Computed values

DFT-LDA run on TiCo [Pm-3m] (remark: not the ground state; doubtful) finished: mean atomic volume = 12 Å^3/atom
DFT (PBE) run on Hf3SnO8 [Amm2], uniaxial strain ∥ [001]: -1.5% finished: mean atomic volume = 11 Å^3/atom
DFT (PBE) run on calcium subnitride (Ca2N) [R-3m], pressurized to 1.5 GPa finished: mean atomic volume = 23 Å^3/atom; vs expt.: Ca2N (R-3m) at ambient pressure: volume = 24.02 Å³/atom (298 K, diffraction)
DFT-LDA run on Ta2Nb2VN5 [Imm2] finished: density of states within about 0.2 eV of the Fermi energy = 0.434 states/eV per atom
PET-MAD-S 1.6+D3(BJ) (machine-learned potential) run on ordered WS1.5Te0.5 [P3m1], 20% unlike-species pairs, P3m1 ordering finished: mean atomic volume = 20 Å^3/atom
DFT-LDA run on Sr2HfPbO6 [I4/m] finished: mean atomic volume = 14 Å^3/atom
SevenNet-l3i5 (machine-learned potential) run on ordered Sn0.5Si0.5Se2 [C2] finished: formation enthalpy = -0.3 eV/atom
DFT (PBE) run on YSc3Al2N6 [Cm], uniaxial strain ∥ [001]: -0.5% finished: lattice parameter along the a axis = 13.44 Å, b lattice parameter = 3.234 Å, unit cell dimension c = 6.542 Å, theoretical density = 4.352 g/cc, mean nearest-neighbor separation = 2.062 Å, shortest center-to-vertex distance in the Sc coordination polyhedron = 2.046 Å
PBE+D3(BJ) run on HfSnSe4 [P3m1], pressurized to 1.5 GPa finished: mean atomic volume = 24 Å^3/atom
PET-OMat-S (machine-learned potential) run on FePt2Co [P4/mmm] finished: mean atomic volume = 14 Å^3/atom
DFT (PBE) run on MgAl2 [Cmmm] finished: calculated band gap E_g = 0.0 eV
r2SCAN meta-GGA run on NiCuIn [P3m1] finished: density of states within about 0.4 eV of the Fermi energy = 0.479 states/eV per atom
PBE+D4 run on ordered In0.5GaAl0.5O3 [Cm], biaxially strained by +1.6% in the (001) plane, cell otherwise fixed (remark: doubtful) finished: m_h* (harmonic average over directions) = 7.356 m_0
DFT (PBEsol) run on L11 CoPt, FM finished: mean atomic volume = 13 Å^3/atom; vs expt.: CoPt (P4/mmm): volume = 13.34 Å³/atom (diffraction)
r²SCAN+rVV10 run on MgSnTe2 [P4/mmm] finished: mean atomic volume = 29 Å^3/atom
DFT (PBE) run on Au2CuGe3 [P-3m1] finished: lattice parameter along the a axis = 4.003 Å, unit cell dimension c = 16.20 Å, theoretical density = 9.977 g/cc, mean nearest-neighbor separation = 2.621 Å, shortest center-to-vertex distance in the Ge coordination polyhedron = 2.575 Å, first-shell Ge bond distance (max.) = 2.741 Å
EAM (force field) run on titanium trialuminide (TiAl3) [Pmm2] finished: bulk modulus B = 107 GPa; vs expt.: TiAl3 (I4/mmm): bulk modulus = 97 GPa (ultrasonic pulse echo)
r2SCAN meta-GGA run on TlFeSn2O6 [P4mm] finished: magnetic moment = 0.0 μB/atom
DFT (PBEsol) run on Li4Na2HgPb [P4/mmm] finished: calculated band gap E_g = 0.0 eV
vdW-DF-cx run on WMoSTe3 [Pmc21] finished: calculated lowest direct bandgap = 0.836 eV
DFT-LDA run on GaB5N5P [P3m1] finished: density of states within about 0.4 eV of the Fermi energy = 0.253 states/eV per atom
PET-OMAD-S+D3(BJ) (machine-learned potential) run on ZrPtS4 [P2/c] finished: bulk modulus B = 48 GPa
r2SCAN meta-GGA run on nickel monotelluride (NiTe), two-dimensional (2D) nanosheet, biaxial strain ε_∥ = +2.4% finished: work function = 4.5 eV
revPBE run on Cu2TeSe [P-6m2] finished: mean atomic volume = 20 Å^3/atom
PET-MAD-S 1.6 (machine-learned potential) run on HfV2Nb2N5 [R3m] finished: bulk modulus B = 254 GPa
SevenNet-l3i5 (machine-learned potential) run on MoReC2S2 [P2/m] finished: formation enthalpy = 0.5 eV/atom
DFT (PBEsol) run on CuMg4As3 [P-6m2] finished: mean atomic volume = 21 Å^3/atom
PET-OMat-S (machine-learned potential) run on ScCo3C [Pm-3m] finished: mean atomic volume = 11 Å^3/atom
rev-vdW-DF2 run on ordered Sn0.5Ge0.5Se0.5Te0.5 [Pmn2_1], +3% biaxial strain parallel to (010) finished: lattice parameter along the a axis = 4.328 Å, b lattice parameter = 11.65 Å, unit cell dimension c = 4.605 Å, theoretical density = 5.690 g/cc, mean nearest-neighbor separation = 2.764 Å, shortest center-to-vertex distance in the Sn coordination polyhedron = 2.758 Å
DFT (PBEsol) run on yttrium tetraboride (YB4) [P4/mbm] finished: density of states within about 0.4 eV of the Fermi energy = 0.111 states/eV per atom
DFT (PBE) run on CdPbSi2O7 [C2] finished: ⟨d_NN⟩ (Pb site, 6-fold coordination) = 2.205 Å
PBEsol+D3 run on zinc monoxide (ZnO) [P6_3/mmc] (remark: doubtful: it relaxed to a cell whose proportions differ from the given one's by over 8%) finished: total energy with respect to the P42/mnm structure = 316.4 meV/atom